Simulation summary

At the DFT-PBEsol level, Ga2ZnGd9 (space group Cmmm, no. 65) shows an atomic volume of 26.7 Å^3/atom. According to WC, MnCuGa2 (space group P4/mmm) has a local orbital moment on the most magnetic species of 0.029 μB. At the DFT-HSE06 level, TlC4O2F2 (space group P-1) (+0.75% uniaxial strain along [010]) (remark: doubtful: it relaxed to a cell whose proportions differ from the given one's by over 8%) shows an atomic volume of 14.9 Å^3/atom. Experiment gives unstrained TlC4O2F2 (P-1) a volume of 13.59 Å³/atom (293 K, diffraction). According to PET-MAD-S 1.6 (machine-learned potential), AlPd2Si (space group P21/c, no. 14) has an E_form of -0.67 eV per atom. According to DFT-r2SCAN, Tl6Co5Mn (space group Cmmm, no. 65) ((001) biaxial strain, ε∥ = +2%, ε⊥ = 0) (remark: doubtful) has a strain energy per atom of 6.712 meV/atom and a ⟨σ∥⟩ (tension positive) of 2.543 GPa. According to revPBE0, Hg3Zn5S6Te2 (space group P3m1) (+1% uniaxial strain along [0001]) has a theoretical direct gap Eg,dir of 1.228 eV, a strain energy per atom of 0.707 meV/atom and a σ (uniaxial, tension positive) of 0.938 GPa. At the DFT-r2SCAN level, SmNaRb2Cl6 (space group Fm-3m, no. 225) shows an E_form of -2.26 eV per atom. According to OFR2, C3H3BrO2 (space group Cmc21, no. 36) has an E_onset (α = 10 μm⁻¹) of 3.067 eV, an optical reflectivity at a wavelength of 589 nm of 11.54 %, a 589 nm refractive index of 2.029, an optical extinction coefficient at a wavelength of 589 nm of 0.000, a 193 nm refractive index of 1.365 and an optical extinction coefficient at a wavelength of 193 nm of 0.323.